First-principles data

When Mo2 Ni1 Ru1 (P4/mmm) is calculated with PBEsol, the bulk modulus is 286 GPa. When Sc2PdSi2 (P4/mbm) is calculated with PBEsol, the bulk modulus is 129 GPa. We ran PBEsol on Hf3 In2 Ru1 (P4/mmm) and found that its bulk modulus is 124 GPa. When C2 Cl4 Lu3 Sc1 (Pm) is calculated with SevenNet-l3i5+D3(BJ) (machine-learned potential), the bulk modulus is 39 GPa. When Hf1 N2 Zn1 (I-42d) is calculated with PET-OMat-S (machine-learned potential), the bulk modulus is 137 GPa. We ran MACE-MPA-0 (machine-learned potential) on Y3CuNi2 (P4/mmm) and found that its bulk modulus is 75 GPa. We ran PBEsol on Sc1 Ti5 (P-62m) and found that its bulk modulus is 104 GPa. When NiCo3GeSi3 (R3) is calculated with PET-OMat-S (machine-learned potential), the bulk modulus is 190 GPa. We ran PBEsol on Al1 Mg3 Pd4 (I4/mmm) and found that its bulk modulus is 117 GPa. When Ge4 Mo1 Nb1 (C2/m) is calculated with PET-OMat-S (machine-learned potential), the bulk modulus is 140 GPa. When Al1 Mg1 Rh2 (P4/mmm) is calculated with PBEsol, the bulk modulus is 172 GPa. When As2 B5 Ga2 Sb5 (R3m) is calculated with MACE-MPA-0 (machine-learned potential) (remark: doubtful: it relaxed to a cell whose proportions differ from the given one's by over 8%), the bulk modulus is 76 GPa. When C3 Ti1 V1 W1 (P3m1) is calculated with PBEsol, the bulk modulus is 325 GPa. We ran PBEsol on Co2 Fe3 Zr1 (Imm2) and found that its bulk modulus is 183 GPa. When Cu2 Rh1 (C2/m) is calculated with PET-OMat-S (machine-learned potential), the bulk modulus is 169 GPa. We ran Stillinger-Weber (force field) on Hg3S2Te (R3m) and found that its bulk modulus is 56 GPa. When ordered CaSe0.25Te0.75 (Cmmm) is calculated with PBEsol, the bulk modulus is 43 GPa. When BaHfSb2O8 (C2/m) is calculated with MACE-MPA-0 (machine-learned potential), the bulk modulus is 41 GPa. When ordered HgS0.25Te0.75 (R3m) is calculated with PBEsol, the bulk modulus is 44 GPa. We ran PBEsol on Bi1 In4 P2 Sb1 (P3m1) and found that its bulk modulus is 49 GPa. When SOCl2 (thionyl chloride) (P2_1/m) is calculated with SevenNet-l3i5+D3(BJ) (machine-learned potential), the bulk modulus is 8 GPa. When Sn1 Ti1 Zn2 (P4/mmm) is calculated with PET-OMAD-S (machine-learned potential), the bulk modulus is 102 GPa. We ran PBEsol on HfTaMo4 (Cmmm) and found that its bulk modulus is 230 GPa. We ran rVV10 on Bi1 C2 O3 (C2/m) and found that its bulk modulus is 45 GPa. When Co4 Ge2 Ni3 (P-3m1) is calculated with PET-OMat-S (machine-learned potential), the bulk modulus is 183 GPa. When Al1 C2 Hf4 Ti1 (P-6m2) is calculated with MACE-MPA-0 (machine-learned potential), the bulk modulus is 143 GPa. We ran LDA on Cd3 Hg1 Se1 Te3 (P3m1) and found that its bulk modulus is 47 GPa. When S5 Se1 Sn6 (P-3m1) is calculated with LDA, the bulk modulus is 64 GPa. When Co1 Fe2 Ni1 Pd2 (P4mm) is calculated with EAM (force field), the bulk modulus is 169 GPa. When cristobalite-type boron phosphate is calculated with r2SCAN, the bulk modulus is 64 GPa. As measured, BPO4 (I-4) has a bulk modulus of 56 GPa (powder, high-pressure X-ray diffraction). When Al1 Cu1 Ir1 Ni1 (F-43m) is calculated with HSE06, the bulk modulus is 210 GPa. When Ni4 W1 (I4/m) is calculated with PBEsol, the bulk modulus is 264 GPa.